First-principles data

Experiment gives unstrained ZnTe (zinc blende, F-43m) a highest zone-centre phonon of 177 cm⁻¹ (single crystal, 300 K, off-resonance Raman). We ran SevenNet-l3i5 (machine-learned potential) on zincblende zinc telluride (biaxially strained by +1.6% in the (001) plane, cell otherwise fixed) (remark: without LO-TO splitting) and found that its top zone-centre optical mode is 159 cm-1.

When CuAu-ordered Ga0.5Al0.5N is calculated with LDA, the calculated band gap is 2.87 eV.

We ran r2SCAN on Cu2ScGaO4 [R-3m] (1/1 SL) and found that its V/N is 11.9 Å^3/atom.

Experiment gives unstrained C (graphite, P63/mmc) a band gap of 0.0 eV (0 K). We ran PBE on graphite (carbon) [P6_3/mmc] (under uniaxial strain of -4.5% in the [11-20] direction, other dimensions fixed) and found that its calculated band gap is 0.00 eV.

When CaGe2 (calcium digermanide) [I4/mmm] is calculated with PBEsol, the V/N is 23.5 Å^3/atom.

When Ag3In [P-3m1] is calculated with PBEsol, the ρ_0λ within the basal plane is 9.267 10⁻¹⁶ Ω m² and the out-of-plane (c-axis) ρλ product is 10.26 10⁻¹⁶ Ω m².

As measured, AuSn2 (Pbca) has a formation enthalpy of -10.14 kcal/mol (298.15 K). We ran PBEsol on AuSn2 [Fm-3m] and found that its E_form is -0.15 eV atom⁻¹.

We ran rev-vdW-DF2 on ordered GaSe0.5S0.5 [R3m] and found that its E_form is -0.64 eV atom⁻¹.

When Heusler HfPd2Al [Fm-3m] (at 4 GPa) is calculated with LDA, the V/N is 15.3 Å^3/atom.

As measured, Pb (Fm-3m) has a volume of 30.33 Å³/atom (diffraction). When Pb [Fm-3m] is calculated with LDA, the V/N is 28.9 Å^3/atom.

Measurements on LiZnN (F-43m) find a volume of 9.67 Å³/atom (diffraction). When LiZnN (lithium zinc nitride) [F-43m] is calculated with LDA, the V/N is 9.1 Å^3/atom.

When TaSi3C4 [P3m1] is calculated with PBE, the V/N is 11.6 Å^3/atom.

When α-anhydrous beryllium sulfate is calculated with GLLB-SC (remark: doubtful), the harmonic mean of the directional hole effective masses is 4.977 m₀.

We ran PET-OMAD-S (machine-learned potential) on MoTaCN [P4/mmm] and found that its E_form is -0.49 eV atom⁻¹.

We ran PET-OMat-S (machine-learned potential) on Pt2CuAl [P3m1] and found that its V/N is 14.5 Å^3/atom.

As measured, unstrained NiAs (P63/mmc) has a volume of 14.07 Å³/atom (diffraction). When nickeline (NiAs) [P63/mmc] (+2% biaxial strain in the (11-20) plane) is calculated with PBEsol, the V/N is 14.1 Å^3/atom.